Calculated properties

crystal, space group, system, method, theoretical VBM–CBM gap [eV], observed
SnHfSr2O6, #123, -, HSE06@PBE, 5.00, -
Rb2SeBr6, Fm-3m, on the lattice of K2SeBr6, HSE06@PBE, 2.29, -
CuRuTa2, #99, -, LAK, 0.00, -
K2SbNbO6, #6, +4.5% shear strain between [100] and [010], vdW-DF2, 0.51, -
Ta2LiO5, #59, on the lattice of LiV2O5, PBE+D3(BJ), 0.00, -
ordered Li3P0.5As0.5, #187, "+4.5% biaxial strain in the (10-10) plane, other dimensions held", HSE06@PBE, 1.29, -
InY2N3, #71, -, DFT (PBEsol), 1.19, -
zinc blende boron phosphide, #216, -, LDA+SOC, 1.16, band gap = 2.1 eV
B1 rubidium hydride, -, -0.75% biaxial strain in the (001) plane, DFT (r2SCAN), 3.29, "unstrained RbH (Fm-3m): band gap = 4.91 eV (powder, optical transmission)"
AlB5N6, P-6m2, at 2 GPa, DFT (LDA), 3.12, -
strontium copper tungstate, #225, -, DFT (PBE), 0.00, -
rock salt silver chloride, #225, -, GW (G₀W₀@PBE), 2.41, band gap = 3.2 eV (indirect)
Ga2YLaO6, #164, on the lattice of LaYLu2O6, DFT (LDA), 1.15, -
PbFI, -, "2D sheet, +1.5% biaxial strain in its plane", DFT (PBE), 2.28, -
Al2YLaO6, #164, -, DFT (PBEsol), 3.45, -
VMnCS, #156, -1.2% biaxial strain in the (0001) plane, DFT (PBEsol), 0.00, -